Crystal, Space group, System, Functional, Remark, Result, expt.
rhombohedral CrNbC₂, R-3m, -, DFT (PBE), -, lattice constant a 3.102 Å; lattice constant c 14.47 Å; density 6.979 g/cm³; mean distance to the nearest neighbour 2.135 Å, -
rhombohedral Sc₃AlN₄, R-3m, -, DFT (PBE), -, lattice constant a 3.125 Å; lattice constant c 30.45 Å; density 4.215 g/cm³; mean distance to the nearest neighbour 2.194 Å, -
monoclinic CuIn₂Al₃O₈, Cm, ε_biax = -0.5% in the (001) plane, DFT (LDA), -, lattice constant a 16.68 Å; lattice constant b 3.202 Å; lattice constant c 5.641 Å; density 5.565 g/cm³; mean distance to the nearest neighbour 1.870 Å; shortest distance from O to its first shell of neighbours 1.766 Å, -
TaNb2CN2, Imm2, -3% biaxial strain in the (001) plane, DFT (r2SCAN), -, lattice constant a 3.025 Å; lattice constant b 4.256 Å; lattice constant c 9.903 Å; density 10.60 g/cm³; mean distance to the nearest neighbour 2.126 Å; shortest distance from C to its first shell of neighbours 2.103 Å, -
tetragonal MnFe₂Ni₉, P4/mmm, ε_biax = +3% in the (110) plane, DFT (PBEsol), -, lattice constant a 3.520 Å; lattice constant c 10.79 Å; density 8.638 g/cm³; mean distance to the nearest neighbour 2.431 Å; shortest distance from Fe to its first shell of neighbours 2.431 Å; longest distance from Fe to its first shell of neighbours 2.546 Å, -
rhombohedral TiMo₄, R-3m, -, DFT (PBEsol), -, lattice constant a 2.972 Å; lattice constant c 30.91 Å; density 9.097 g/cm³; mean distance to the nearest neighbour 2.655 Å; shortest distance from Mo to its first shell of neighbours 2.640 Å; longest distance from Mo to its first shell of neighbours 2.972 Å, -
hexagonal ScAuSi, P-6m2, ε_biax = -1.5% in the (0001) plane, DFT (r2SCAN), -, lattice constant a 4.160 Å; lattice constant c 6.962 Å; density 8.595 g/cm³; mean distance to the nearest neighbour 2.581 Å; shortest distance from Si to its first shell of neighbours 2.467 Å; longest distance from Si to its first shell of neighbours 3.162 Å, "unstrained ScAuSi (P-6m2): a = 4.212, c = 6.803 Å (diffraction)"
trigonal Ta₅MoC₃N₃, P3m1, uniaxially strained by +1% along [11-20], DFT (PBEsol), -, lattice constant a 2.983 Å; lattice constant c 16.36 Å; density 14.12 g/cm³; mean distance to the nearest neighbour 2.180 Å; shortest distance from Ta to its first shell of neighbours 2.171 Å; longest distance from Ta to its first shell of neighbours 2.246 Å, -
cubic Ag₃Pt, Pm-3m, -, DFT (r2SCAN), -, lattice constant a 4.055 Å; density 12.91 g/cm³; mean distance to the nearest neighbour 2.868 Å; shortest distance from Ag to its first shell of neighbours 2.868 Å; longest distance from Ag to its first shell of neighbours 2.868 Å, -
monoclinic Ba₂EuWO₆, C2/m, -, PBE+U, -, lattice constant a 10.54 Å; lattice constant b 6.105 Å; lattice constant c 6.190 Å; β of the conventional cell 124.9 °, -
rhombohedral Zn₂ScAl₃O₈, R-3m, ε_biax = +0.8% in the (0001) plane, DFT (PBEsol), -, lattice constant a 5.829 Å; lattice constant c 14.54 Å; density 4.478 g/cm³; mean distance to the nearest neighbour 1.950 Å; shortest distance from Sc to its first shell of neighbours 2.068 Å; longest distance from Sc to its first shell of neighbours 2.068 Å, -
FeNiC2O6, R-3, -, DFT (PBE), not the ground state, lattice constant a 4.681 Å; lattice constant c 15.11 Å; density 4.075 g/cm³; mean distance to the nearest neighbour 1.463 Å, -
tetragonal Li₂CaSiO₄, I-42m, pressurized to 10 GPa, DFT (PBEsol), -, lattice constant a 4.939 Å; lattice constant c 6.112 Å; density 3.253 g/cm³; mean distance to the nearest neighbour 1.785 Å; shortest distance from O to its first shell of neighbours 1.633 Å; longest distance from O to its first shell of neighbours 1.633 Å, "Li2CaSiO4 (I-42m) at ambient pressure: a = 5.047, c = 6.486 Å (diffraction)"
monoclinic GaAlN₂, Cm, -, DFT (PBE), -, lattice constant a 11.65 Å; lattice constant b 3.173 Å; lattice constant c 7.522 Å; density 4.626 g/cm³; mean distance to the nearest neighbour 1.918 Å; β of the conventional cell 105.0 °, -
trigonal MgZn₂O₃, P3m1, -, DFT (PBEsol), -, lattice constant a 3.254 Å; lattice constant c 15.52 Å; density 4.737 g/cm³; mean distance to the nearest neighbour 1.973 Å; shortest distance from Zn to its first shell of neighbours 1.975 Å; longest distance from Zn to its first shell of neighbours 1.989 Å, -
graphite (C), P6₃/mmc, ε_biax = +2% in the (0001) plane, rVV10, -, lattice constant a 2.520 Å; density 2.146 g/cm³; mean distance to the nearest neighbour 1.455 Å; shortest distance from C to its first shell of neighbours 1.455 Å; longest distance from C to its first shell of neighbours 1.455 Å; strain normal to the (0001) plane 0.440 %, "unstrained C (hexagonal (graphite), P63/mmc): density = 2.25 g/cm³; unstrained C (hexagonal graphite, P63/mmc): a = 2.463, c = 6.712 Å (x-ray diffraction)"